[PET-OMat-S (machine-learned potential)] titanium aluminide (TiAl) [Pmm2, no. 25]: atomic volume = 16.5 Å3/atom
[AM05] cubic lanthanum aluminate: atomic volume = 10.8 Å3/atom; vs measured: volume = 11.08 Å³/atom (diffraction)
[GFN1-xTB (tight binding)] Si3GeSn2 [Imm2, no. 44]: atomic volume = 25.5 Å3/atom
[Stillinger-Weber (force field)] CdZn6Se3Te4 [R3m, no. 160], +2% biaxial strain in the (0001) plane: atomic volume = 27.1 Å3/atom
[MACE-MPA-0+D3(BJ) (machine-learned potential)] SnGe2SiO8 [P3m1, no. 156]: atomic volume = 22.0 Å3/atom
[PBEsol] BiAl3O6 [R3, no. 146]: atomic volume = 10.1 Å3/atom
[PET-OMat-S (machine-learned potential)] WRuN2 [Pmm2, no. 25]: atomic volume = 11.1 Å3/atom
[LDA] Ge3C [P3m1, no. 156], at 8 GPa: atomic volume = 15.4 Å3/atom
[MACE-MPA-0 (machine-learned potential)] PbMoO2S [P4/mmm, no. 123]: atomic volume = 17.4 Å3/atom
[SevenNet-l3i5+D3(BJ) (machine-learned potential)] Cd2SSe [R3m, no. 160]: atomic volume = 27.0 Å3/atom
[PBE] Ga2CO [P3m1, no. 156]: atomic volume = 12.9 Å3/atom
[r2SCAN] MgAgAs-type ScAuSn: atomic volume = 22.5 Å3/atom; vs measured: volume = 22.04 Å³/atom (diffraction)
[CHGNet 0.3.0 (machine-learned potential)] bismuth oxyselenide (Bi2O2Se) [I4/mmm, no. 139]: atomic volume = 19.2 Å3/atom; vs measured: volume = 18.49 Å³/atom (diffraction)
[PBEsol] Ti2Si3C5 [P3m1, no. 156], -1% uniaxial strain along [0001]: atomic volume = 11.3 Å3/atom
[MACE-MPA-0 (machine-learned potential)] Sr2RuNbO6 [I4/m, no. 87], +1.6% biaxial strain in the (001) plane: atomic volume = 13.3 Å3/atom
[GFN1-xTB (tight binding)] rhombohedral tungsten disulfide, -1.5% biaxial strain in the (0001) plane: atomic volume = 16.5 Å3/atom; vs measured: unstrained WS2 (R3m): volume = 17.74 Å³/atom (diffraction)
[PET-MAD-S 1.6 (machine-learned potential)] Nb3WNi4Si4 [Pm, no. 6], -2.4% biaxial strain in the (001) plane: atomic volume = 12.8 Å3/atom
[PBE] Sn3Sb4 [P63/m]: atomic volume = 40.0 Å3/atom
[PET-OMat-S (machine-learned potential)] ScGaN2 [Cm], -1.5% biaxial strain in the (001) plane: atomic volume = 12.8 Å3/atom
[rSCAN] W4Mo2Ir3Ag3 [Pm, no. 6], -3% biaxial strain in the (001) plane: atomic volume = 14.9 Å3/atom
[MACE-MPA-0 (machine-learned potential)] HfTi2IrSi4 [Pm, no. 6]: atomic volume = 15.0 Å3/atom
[rigid-ion Morse (force field)] ZrTi3O8 [P-4m2, no. 115], at 12 GPa: atomic volume = 11.5 Å3/atom
[MACE-MPA-0 (machine-learned potential)] θ-alumina [C2/m, no. 12]: atomic volume = 9.7 Å3/atom; vs measured: volume = 9.37 Å³/atom (diffraction)
[PET-MAD-S 1.6 (machine-learned potential)] Ta2NbCo9 [P-3m1, no. 164]: atomic volume = 11.7 Å3/atom